Simulation summary

HSE06 hybrid DFT run on Ti4GaSn in C2/m finished: volume per atom = 17.1 Å³ per atom
PET-MAD-S 1.6 (machine-learned potential) run on In6N2P3As in P3m1 finished: volume per atom = 22.4 Å³ per atom
r2SCAN meta-GGA run on Y2Au3Si in R-3m finished: volume per atom = 19.9 Å³ per atom
DFT (PBEsol) run on SnSiO4 in Cmmm, under biaxial strain of +2% in the (010) plane finished: volume per atom = 10.3 Å³ per atom
DFT-LDA run on Y4O4I3Br in Cm finished: volume per atom = 23.7 Å³ per atom
r2SCAN-L run on NbRu3 in R-3m finished: volume per atom = 14.8 Å³ per atom
DFT (PBEsol) run on Al5P3As2 in Imm2 finished: volume per atom = 21.4 Å³ per atom
DFT-LDA run on Ag2S in Cmcm finished: volume per atom = 18.3 Å³ per atom [observed: Ag2S (P21/c): volume = 18.95 Å³/atom (diffraction)]
r2SCAN+rVV10 run on Ti2MoZr6N3 in C2/m, uniaxially strained by -1% along [010] finished: volume per atom = 16.7 Å³ per atom
HSE06 hybrid DFT run on Ca6Ni3Pd2Rh in Immm finished: volume per atom = 20.7 Å³ per atom
r2SCAN meta-GGA run on L12 Fe3Ge, uniaxially strained by -2% along [111] finished: volume per atom = 12.2 Å³ per atom [observed: unstrained Fe3Ge (P63/mmc): volume = 12.21 Å³/atom (diffraction)]
DFT (PBEsol) run on InGa5Al2O12 in P1 finished: volume per atom = 10.1 Å³ per atom
HISS+SOC run on Hg4SSe2Te in R3m finished: volume per atom = 29.0 Å³ per atom
DFT (PBEsol) run on CdZn3Se2Te2 in Cm, under biaxial strain of +1.2% in the (001) plane finished: volume per atom = 26.8 Å³ per atom
PET-OMAD-S (machine-learned potential) run on Cu2SnS2Se in Imm2 finished: volume per atom = 20.5 Å³ per atom
DFT (PBEsol) run on Pb4SnS3Se2 in Imm2 finished: volume per atom = 26.4 Å³ per atom